Simulation summary

WMoSe₂Te₂ (P3m1), neutral interstitial Li atom (Liᵢ), 24 atoms/cell / PBE / calculated largest energy gap near the Fermi level: 0.542 eV / calculated gap between the highest occupied and lowest unoccupied levels: 0.000 eV
Cs₂ReCl₆ (cesium hexachlororhenate) (Fm3̄m), Te-on-Cl substitution (TeCl), substituted fraction x = 1/24 / HSE06 (remark: doubtful) / calculated largest energy gap near the Fermi level: 0.844 eV / calculated gap between the highest occupied and lowest unoccupied levels: 0.844 eV / total spin moment per cell: 3 Bohr magnetons / highest spin magnetic moment among all atomic sites: 2.574 Bohr magnetons
NaFeO2 (C2/m), neutral Na vacancy, 32-atom cell / PBEsol / calculated gap between the highest occupied and lowest unoccupied levels: 0.000 eV
CaCl2-type vanadium dioxide (Pnnm), neutral vanadium-site vacancy (v_V), supercell size: 24 atoms, chemical potential limit: O-rich / PBE (remark: doubtful) / formation enthalpy: -2.69 eV
HfZrTi₂O₈ (Cm) / B3LYP (remark: doubtful: it includes the strain energy of another functional's geometry) / ZrTiO₄–HfTiO₄ mixing energy (C2/m endmembers as reference): 0.379 meV atom⁻¹
SrCaCu₂O₄ (P4/mmm) / PBE / unit cell dimension a: 3.910 Å / unit-cell edge length c: 6.677 Å
Ga₄AlP₅ (Imm2) / PBE / formation energy from the elements: -0.46 eV per atom
NbWTeS3, sheet / PBEsol / average nearest-neighbour interatomic distance: 2.467 Å / out-of-plane distance between the outermost atoms: 3.604 Å / unit cell dimension a: 3.201 Å / lattice constant b: 5.747 Å / mean interatomic distance between sulfur and its 3 nearest neighbouring atoms: 2.418 Å / mean interatomic distance between tellurium and its 3 nearest neighbouring atoms: 2.808 Å
Mo₂SSeTe₂ (P3m1), Fe-on-Mo substitution (FeMo) (next to 3 S and 3 Te), substituted fraction x = 1/8 / LDA / total spin moment per cell: 2.001 Bohr magnetons / highest spin magnetic moment among all atomic sites: 1.943 Bohr magnetons
TaNbC (P3m1), (112̄0) surface plane, 9.3 Å thick film / PBEsol / average nearest-neighbour interatomic distance: 2.122 Å / slab thickness between the outermost nuclei: 7.612 Å / shortest interatomic distance: 2.082 Å
Sn3Se4S2 (P-1), sheet, 2 layers / r2SCAN+D3(BJ) (remark: doubtful) / average electron effective mass: 0.34 m0
alpha-germanium selenide / rev-vdW-DF2 / unit cell dimension a: 10.98 Å / lattice constant b: 3.884 Å / unit-cell edge length c: 4.390 Å / density: 5.381 g cm⁻³ / average nearest-neighbour interatomic distance: 2.589 Å / average spacing between adjacent layers: 5.488 Å; vs expt.: a = 4.44, b = 3.86, c = 10.81 Å (orthorhombic layered, on the paper's own axes), density 5.56 g/cm³ (orthorhombic)
theta-Al2O3 (C2/m), (100) surface, 22.9 Å film / HSE06@PBE / calculated bandgap: 6.07 eV; vs expt.: bulk Al2O3 (θ, C2/m): band gap 7.4 eV
TiSnSe₄ (P2/m), P-on-Se substitution (PSe) (next to 1 Sn and 2 Ti), substituted fraction x = 1/16 / optB88-vdW / electronic DOS in a window of about ±0.4 eV centered on the Fermi energy: 0.333 states/eV per atom
luzonite AlGa₃As₄ (P4̄3m), B-on-Ga substitution (BGa), substituted fraction x = 1/12 / PBEsol / unit cell dimension a: 5.630 Å / ⟨d⟩ from the doped site to its 4 NNs: 2.144 Å / ΔV_atom/V_atom: -3.043 %
Cd₂Zn₃S₃Te₂ (R3m) / PBEsol / unit cell dimension a: 4.098 Å / unit-cell edge length c: 51.09 Å / density: 5.179 g cm⁻³ / average nearest-neighbour interatomic distance: 2.436 Å / shortest interatomic distance: 2.309 Å
AlB₂N₃ (I4̄m2), (100) surface plane, 8.1 Å thick film / PBE / ionisation energy: 5.35 eV
AgCuNiSn (Pmn21), (100) surface, 6.7 Å film / PBE / average nearest-neighbour interatomic distance: 2.669 Å / slab thickness between the outermost nuclei: 4.855 Å / shortest interatomic distance: 2.617 Å
Mg₂ZnO₃ (P3̄m1), (101̄0) surface plane, 7.8 Å thick film / PET-MAD-S 1.6 (machine-learned potential) / surface energy per unit area: 2.86 J/m2
InGaPAs (R3m), (112̄0) surface plane, 8.1 Å thick film / HSE06 / calculated minimum direct energy gap: 2.121 eV
WSTe (Pm), freestanding sheet, 2-layer-thick film / optB88-vdW / energy of cleavage: 0.39 J/m2
TiPtGe₂ (Pmn2₁), (100) surface plane, 5.5 Å thick film / r2SCAN / vacuum work function: 4.53 eV
In₄Te₂SeS (Cm) / r2SCAN+D3(BJ) (remark: doubtful: it includes the strain energy of another functional's geometry) / formation energy from the elements: -0.54 eV per atom
PdNiGaAs (Pmn21), (100) surface, 5.2 Å film / PBEsol / surface energy per unit area: 1.37 J/m2
KNbO₃ (potassium niobate) (Pm), neutral O-site vacancy (VO) (6-fold site), 30 atoms/cell / LDA (remark: doubtful) / total spin moment per cell: 0.001 Bohr magnetons
IrCuAl4 (R-3m), (11-20) surface, 4.1 Å film / PBE / electronic DOS in a window of about ±0.2 eV centered on the Fermi energy: 0.675 states/eV per atom
CdHg₄Te₅ (Cm), S-on-Te substitution (STe) (site 4 of 5), substituted fraction x = 1/15 / LDA (remark: doubtful: it includes the strain energy of another functional's geometry) / ΔE_sub: -0.10 eV
Co₂NiSi₆ (P3̄m1), Ge-on-Si substitution (GeSi) (next to 4 Co), substituted fraction x = 1/24 / r2SCAN / electronic DOS in a window of about ±0.4 eV centered on the Fermi energy: 0.236 states/eV per atom
IrPtSi2 (Pmc21), neutral Ir vacancy, 32-atom cell, from the pure elements / PET-OMat-S (machine-learned potential) / formation enthalpy: 2.24 eV
3R-tantalum disulfide, freestanding sheet, 1 monolayer / PBE / vacuum work function: 5.95 eV; vs expt.: TaS2 (P63/mmc): work function 5.6 eV
Hf₂ZrTiO₈ (I4̄) / MACE-MPA-0 (machine-learned potential) / formation energy from the elements: -3.51 eV per atom
2H-gallium phosphide, (101̄0) surface plane, 10.1 Å thick film / PBE0@PBE / E_vac − E_CBM: 3.19 eV; vs expt.: GaP (cubic, F-43m): electron affinity 4 eV